crystal	space group	case	method	remark	result	lab value
cubic Ag<sub>3</sub>CuI<sub>4</sub>	P-43m	-	HSE06 hybrid DFT	-	theoretical band gap E<sub>g</sub> 2.45 eV	-
BaPbW2O8	I-4	-	GGA-PBEsol	-	atomic volume 15.6 Å³ per atom	-
zinc-blende GaP	F-43m	-1.5% biaxial strain in the (001) plane	rSCAN	-	conduction-band effective mass 0.31 mₑ	GaP (F-43m): electron mass 0.25 m_e (n-type, cyclotron mass, B along [100], pulsed-field cyclotron resonance)
rhombohedral GeTe	-	under biaxial strain of -2% in the (0001) plane	GGA-PBEsol	-	C44 49.96 GPa; ΔE vs. the undeformed cell 6.968 meV per atom; average in-plane normal stress (+ tensile, − compressive) -2.170 GPa; ν<sub>VRH</sub> 0.194; aggregate compressional wave velocity V<sub>P</sub> 3.835 km/s; transverse acoustic velocity v<sub>T</sub> in polycrystalline form 2.363 km/s	unstrained GeTe (R3m): Poisson's ratio 0.27 (resonant ultrasound spectroscopy at room temperature), longitudinal speed of sound 3437 m/s, transverse speed of sound 1.74 km/s (polycrystal, 300 K, resonant ultrasound)
NaN3	R-3m	-	HSE06@PBE	-	theoretical band gap E<sub>g</sub> 5.30 eV	-
tetragonal C<sub>2</sub>NbTa	P4/mmm	-	GGA-PBEsol	-	lattice parameter along the a axis 3.147 angstrom; unit-cell parameter c 4.433 angstrom; crystal density 11.27 g/cm3; mean nearest-neighbour distance 2.216 angstrom	-
cubic Mg<sub>8</sub>Si<sub>3</sub>Sn	Pm-3m	-	GGA-PBEsol	-	transverse acoustic velocity v<sub>T</sub> in polycrystalline form 3.959 km/s; Debye temperature from elastic wave velocities 463.7 K	-
zinc-blende InSb	F-43m	-	PET-OMAD-S (machine-learned potential)	-	enthalpy of formation -0.08 eV/atom	formation enthalpy -30.5 kJ/mol
MgAgSb	F-43m	at 6 GPa	GGA-PBEsol	-	lattice parameter along the a axis 6.312 angstrom; crystal density 6.707 g/cm3; mean nearest-neighbour distance 2.733 angstrom; distance from magnesium to the closest atom in its first coordination shell 2.733 angstrom; longest Mg–neighbour distance in the first coordination sphere 2.733 angstrom; relative volume change -7.193 %	-
Heusler AlHfPd<sub>2</sub>	Fm-3m	under 4 GPa	PET-OMAD-S (machine-learned potential)	without LO-TO splitting	ω<sub>max</sub>(Γ) 252 cm^-1	-
Si2P2O	Cmc21	-	WC	-	conduction-band effective mass 0.42 mₑ	-
tetragonal MoPd<sub>3</sub>	I4/mmm	-	GGA-PBEsol	-	bulk resistivity at room temperature 14.9 μΩ cm	-
hexagonal BaLi<sub>5</sub>	P6/mmm	-	GGA-PBE	-	lowest optical phonon frequency at Γ (imaginary shown as negative) 69.72 cm^-1	-
orthorhombic MoNSiW	Pmm2	-	GGA-PBEsol	-	atomic volume 12.6 Å³ per atom	-
tetragonal AlAs<sub>2</sub>In<sub>2</sub>Sb	I-4m2	-	DFT-LDA	doubtful: the gap is so narrow that the bands may be crossed or inverted	theoretical smallest valence-to-conduction band gap at the same k-point 0.053 eV	-
Cs2AgSbCl6 double perovskite	Fm-3m	+2.4% biaxial strain in the (111) plane	GLLB-SC	-	direction-averaged hole mass m<sub>h</sub> (harmonic mean) 0.487 mₑ	-
trigonal AlIn<sub>2</sub>Sb<sub>3</sub>	P3m1	-	PET-OMAD-S (machine-learned potential)	-	atomic volume 32.7 Å³ per atom	-
tetragonal AlGaP<sub>2</sub>	P-4m2	-	GGA-PBEsol	-	C13 63.73 GPa; C33 131.3 GPa; C44 62.85 GPa; ν<sub>VRH</sub> 0.261; Vickers hardness H<sub>V</sub> from an empirical formula 7.426 GPa; aggregate compressional wave velocity V<sub>P</sub> 6.838 km/s	-
NbZrTi2N4	P4/mmm	on the lattice of HfZrTi2N4	GGA-PBEsol	-	electronic density of states near the Fermi level (within about 0.2 eV) 0.410 states/eV per atom	-
ZnO	F-43m	-0.75% biaxial strain in the (001) plane	RPBE	-	ΔE vs. the undeformed cell 0.474 meV per atom; average in-plane normal stress (+ tensile, − compressive) -0.769 GPa	-
CsI	Fm-3m	-	PET-OMAD-S (machine-learned potential)	-	atomic volume 55.5 Å³ per atom	CsI (Pm-3m): volume 47.62 Å³/atom (diffraction)
Ba	Fm-3m	-	AM05	-	electronic density of states near the Fermi level (within about 0.4 eV) 1.250 states/eV per atom	-
PdIn	Pm-3m	-	GGA-PBE	without LO-TO splitting	ω<sub>max</sub>(Γ) 132 cm^-1	-
cubic GaLi<sub>2</sub>Pt	F-43m	-	GGA-PBEsol	-	crystal density 8.612 g/cm3; mean nearest-neighbour distance 2.594 angstrom; lattice parameter along the a axis 5.990 angstrom; avg. NN distance at the Pt site (8 neighbors) 2.594 angstrom	a = 6.069 Å (diffraction)